ordered Ga₀.₆₂₅Al₀.₃₇₅Te₀.₁₂₅Se₀.₈₇₅ in #156 (at 3 gigapascals) was studied in PET-OMAD-S+D3(BJ) (machine-learned potential), where its volume equals 22 Å³ per atom.
TlHgSbBr₆ in #149 was studied in vdW-DF3-opt2, where its volume equals 35 Å³ per atom.
CaNb2In4 in I4/mmm was studied in LDA, where its volume equals 21 Å³ per atom.
Within PET-OMat-S (machine-learned potential), Sr₂ZrPdO₆ in #123 (P4/mmm-ordered, unlike-pair fraction 33%) is found to have a volume of 14 Å³ per atom.
1T-TiTe2 in P-3m1 (-0.5% uniaxial strain along [11-20]) was studied in r²SCAN+D3(BJ), where its volume equals 27 Å³ per atom. When unstrained TiTe2 (P-3m1) is measured, the volume is 26.76 Å³/atom (diffraction).
C7H6ClN3O4S2 in P1 (+0.5% biaxial strain in the (001) plane) was studied in r²SCAN+D3(BJ), where its volume equals 11 Å³ per atom. When unstrained C7H6ClN3O4S2 (P1) is measured, the volume is 11.34 Å³/atom (130 K, diffraction).
Nb in Im-3m (+1.6% biaxial strain in the (110) plane) was studied in r²SCAN+rVV10, where its volume equals 18 Å³ per atom. As measured, unstrained Nb (Im-3m) has a volume of 18.07 Å³/atom (diffraction).
Within GGA-PBEsol, hcp Rb is found to have a volume of 87 Å³ per atom. Measurements on Rb (Im-3m) find a volume of 88.14 Å³/atom (77 K, diffraction).
Within PET-OMat-S (machine-learned potential), CaMgC₂N₄ in #166 is found to have a volume of 13 Å³ per atom.
PtAs in P63/mmc was studied in HISS+SOC, where its volume equals 17 Å³ per atom.
Within PET-MAD-S 1.6 (machine-learned potential), Cu₄Zn₅ in #139 (remark: doubtful: it relaxed to a cell whose proportions differ from the given one's by over 8%) is found to have a volume of 13 Å³ per atom.
W₃SeS in #63 was studied in GFN1-xTB (tight binding), where its volume equals 17 Å³ per atom.
Within MACE-MPA-0 (machine-learned potential), HfO in #189 is found to have a volume of 13 Å³ per atom.
Rb₂K₂AuBr₂Cl in #10 was studied in BEEF-vdW, where its volume equals 41 Å³ per atom.
B6NP4As in P3m1 (at 5 GPa) was studied in GFN1-xTB (tight binding), where its volume equals 11 Å³ per atom.
Within GGA-PBEsol, Zr2NiSbP in P63/mmc is found to have a volume of 18 Å³ per atom.
CeAl in Cmcm was studied in SevenNet-l3i5 (machine-learned potential), where its volume equals 24 Å³ per atom.
1T-VS₂ was studied in r²SCAN+D3(BJ), where its volume equals 17 Å³ per atom.
La₂RhPt₃Sn₄ in #115 (at 2 gigapascals) was studied in PET-OMat-S (machine-learned potential), where its volume equals 22 Å³ per atom.
InGa2N2Sb in P3m1 was studied in rev-vdW-DF2, where its volume equals 19 Å³ per atom.
Sn₃Te₄ in #166 ((0001) biaxial strain, ε = +0.75%) was studied in rVV10, where its volume equals 34 Å³ per atom.
CO2 in R-3c was studied in r²SCAN+rVV10 (remark: doubtful), where its volume equals 13 Å³ per atom. As measured, CO2 (Pa-3) has a volume of 14.82 Å³/atom (150 K, diffraction).
Within SevenNet-l3i5 (machine-learned potential), WSi₃C₄ in #160 is found to have a volume of 11 Å³ per atom.
Within r²SCAN+D3(BJ), benzene I (C₆H₆) is found to have a volume of 9 Å³ per atom. In experiments on it, the volume is 10.30 Å³/atom (150 K, diffraction).